Computed values

| compound | space group | case | functional | remark | result | experimental value |
|---|---|---|---|---|---|---|
| PbZn2O3 | Immm | at 10 GPa | TASK | - | electron effective mass m* 0.83 m_0 | - |
| Fe2GaC | P63/mmc | - | GGA-PBEsol | not the ground state | formation energy -0.11 eV/atom | - |
| Mg6SnO8 | Fm-3m, cubic | - | r²SCAN | - | formation energy -2.75 eV/atom | - |
| Ir4NiCu5 | P3m1, trigonal | - | MACE-MPA-0 (machine-learned potential) | - | lowest zone-center optical phonon frequency (negative if imaginary) 28.44 1/cm | - |
| Mn3Pt7 | C2/m, monoclinic | uniaxial strain ∥ [010]: -3% | N12 | - | magnetization M 1.26 μ_B/atom | - |
| Y4AuZn | P4/mmm, tetragonal | - | WC | doubtful: it includes the strain energy of another functional's geometry | formation energy -0.39 eV/atom | - |
| PbGe3Si14C2 | Pm, monoclinic | biaxially strained by -2% in the (100) plane | GGA-PBEsol | - | strain energy 8.336 meV/atom; avg. in-plane stress (+ = tension) -3.478 GPa | - |
| Zn5SeTe4 | Cm, monoclinic | uniaxial strain ∥ [001]: +3% | mBJ | - | reciprocal of the direction-averaged inverse hole effective mass 0.341 m_0 | - |
| WRhNi2 | P4/mmm, tetragonal | lattice parameters set to TaRhNi2 values | r²SCAN | - | calculated band-gap energy 0.00 eV | - |
| anti-Ruddlesden–Popper Ca4As2O | - | biaxially strained by +1.5% in the (100) plane | HSE06 | - | c-axis length 15.66 angstrom; calculated density 3.317 g/cm3; mean NN distance 2.600 angstrom; shortest O nearest-neighbour distance 2.260 angstrom; maximum distance from O to its first-shell neighbors 2.307 angstrom; (100) out-of-plane strain -0.568 % | unstrained Ca4As2O (I4/mmm): c = 15.449 Å |
| Ti4Te3SeH4I4 | R3m, rhombohedral | - | SCAN+rVV10 | - | electron effective mass m* 0.94 m_0 | - |
| V5Rh6Ni | Immm, orthorhombic | uniaxial strain ∥ [100]: -1% | GGA-PBEsol | - | mean density of states in a window of roughly ±0.4 eV centred on EF 0.990 states/eV per atom; strain energy 0.748 meV/atom; longitudinal stress in uniaxial tension (+) or compression (−) -1.831 GPa | - |
| La4PdO8 | Cmmm, orthorhombic | - | HSE06 | - | calculated band-gap energy 2.99 eV | - |
| SnGe3S4 | Pmmm | at 1 GPa | r²SCAN | - | maximum distance from Sn to its first-shell neighbors 2.814 angstrom; volumetric strain -1.464 % | - |
| Ag2CuAl3 | P3m1, trigonal | - | WC | doubtful | mean density of states in a window of roughly ±0.2 eV centred on EF 0.250 states/eV per atom | - |
| CoIrPt4Al8 | C2/m, monoclinic | - | HSE06 | - | cell volume per atom 14.8 Å3/atom | - |